DFT results

Task: estimate the DFT (PBEsol) result for ordered Mg0.2Hg0.4Zn0.4Te (F222, no. 22) (remark: doubtful: it relaxed to a cell whose proportions differ from the given one's by over 8%).
Answer: volume per atom 32 Å³ per atom

Q: What does rSCAN give for LiBSe2 (I-42d, no. 122)?
A: The volume per atom is 18 Å³ per atom.

Q: What does PET-MAD-S 1.6 (machine-learned potential) give for Ta6CN5 (Amm2, no. 38)?
A: The volume per atom is 12 Å³ per atom.

Task: estimate the SevenNet-l3i5 (machine-learned potential) result for Ga2NiCo2CuFe2 (P-4m2, no. 115).
Answer: volume per atom 12 Å³ per atom

Task: estimate the PET-OMat-S (machine-learned potential) result for MgCu4Sn-type Ni4YMg.
Answer: volume per atom 14 Å³ per atom

Task: estimate the r2SCAN meta-GGA result for ordered In0.5Ga0.5P0.5As0.5 (Pmm2, no. 25) ((001)-plane biaxial strain: +0.8%).
Answer: volume per atom 24 Å³ per atom

Task: estimate the r2SCAN meta-GGA result for Au3CuRb4O8 (Cm, no. 8) (at p = 0.5 GPa).
Answer: volume per atom 21 Å³ per atom

Q: What does PET-OMat-S (machine-learned potential) give for Al2Co3Mn (P-3m1, no. 164) (ε_[0001] = -1.5%, uniaxial)?
A: The volume per atom is 11 Å³ per atom.

Q: What does HSEsol give for Cd2AgMgTe4 (Ama2, no. 40)?
A: The volume per atom is 33 Å³ per atom.

Task: estimate the DFT (PBEsol) result for ZrHf4N4 (I4/m, no. 87) ((001)-plane biaxial strain: -1.5%).
Answer: volume per atom 13 Å³ per atom

Task: estimate the DFT (PBEsol) result for Al3Fe5 (Cmmm, no. 65).
Answer: volume per atom 11 Å³ per atom

Q: What does SevenNet-l3i5 (machine-learned potential) give for Co3W (R-3m, no. 166)?
A: The volume per atom is 12 Å³ per atom.
In the lab, Co3W (P63/mmc) shows a volume of 11.69 Å³/atom (diffraction).

Q: What does r2SCAN+D3(BJ) give for Mg2GeO4 (Fd-3m, no. 227) (at p = 5 GPa)?
A: The volume per atom is 10 Å³ per atom.
In experiments on Mg2GeO4 (Fd-3m) at ambient pressure, the volume is 10.01 Å³/atom (diffraction).

Q: What does DFT (PBEsol) give for Pd8Pt (I4/mmm, no. 139)?
A: The volume per atom is 15 Å³ per atom.

Task: estimate the r2SCAN meta-GGA result for GaTi3C2 MAX phase.
Answer: volume per atom 13 Å³ per atom

Task: estimate the r2SCAN meta-GGA result for V2W2Mo3 (C2/m).
Answer: volume per atom 15 Å³ per atom

Q: What does DFT (PBEsol) give for W5Ta (C2/m, no. 12)?
A: The volume per atom is 16 Å³ per atom.

Task: estimate the PET-OMat-S (machine-learned potential) result for Ba3As2Sb (P-62m, no. 189) ((10-10)-plane biaxial strain: -3.6%).
Answer: volume per atom 38 Å³ per atom

Task: estimate the DFT (PBEsol) result for cubic antiperovskite Ca3GeO (Pm-3m) (+2% biaxial strain in the (001) plane).
Answer: volume per atom 21 Å³ per atom
Experimentally, unstrained Ca3GeO (Pm-3m) has a volume of 21.14 Å³/atom (diffraction).

Q: What does MACE-MPA-0 (machine-learned potential) give for Ga7NP3As3 (R3m, no. 160) (at p = 1.5 GPa)?
A: The volume per atom is 20 Å³ per atom.

Task: estimate the SevenNet-l3i5 (machine-learned potential) result for ordered Ba0.5Ca0.5Mg2As2 (Cmme, no. 67).
Answer: volume per atom 25 Å³ per atom

Q: What does DFT (PBEsol) give for CsRbNiI5 (Imm2)?
A: The volume per atom is 41 Å³ per atom.

Task: estimate the r2SCAN meta-GGA result for ordered SrTe0.25Se0.75 (P4/mmm, no. 123).
Answer: volume per atom 33 Å³ per atom

Q: What does WC give for InAl5P2As4 (P3m1, no. 156)?
A: The volume per atom is 23 Å³ per atom.

Q: What does r2SCAN+rVV10 give for C12H12Br4CuN2 (P-1, no. 2) ((100)-plane biaxial strain: +1.6%)?
A: The volume per atom is 12 Å³ per atom.
In experiments on unstrained C12H12Br4CuN2 (P-1), the volume is 12.62 Å³/atom (120 K, diffraction).

Task: estimate the r2SCAN meta-GGA result for GaAlCu3NiHf2 (P3m1, no. 156) (at p = 7.5 GPa).
Answer: volume per atom 14 Å³ per atom

Task: estimate the vdW-DF-cx result for MgRuGa (Amm2).
Answer: volume per atom 15 Å³ per atom

Q: What does r2SCAN meta-GGA give for ZnBe2SSe2 (Cmc2_1, no. 36)?
A: The volume per atom is 18 Å³ per atom.

Task: estimate the PET-OMat-S (machine-learned potential) result for Cu4ScP2 (P4_2/mnm, no. 136).
Answer: volume per atom 13 Å³ per atom

Q: What does r2SCAN meta-GGA give for NbO (Pm-3m) (-1.5% uniaxial strain along [111])?
A: The volume per atom is 12 Å³ per atom.
Measurements on unstrained NbO (Pm-3m) find a volume of 12.44 Å³/atom (diffraction).

Task: estimate the DFT (PBEsol) result for Zn2Sb2O7 (C2/m, no. 12).
Answer: volume per atom 14 Å³ per atom

Task: estimate the DFT (PBEsol) result for CsBrCl2 (P6_3/mmc, no. 194).
Answer: volume per atom 49 Å³ per atom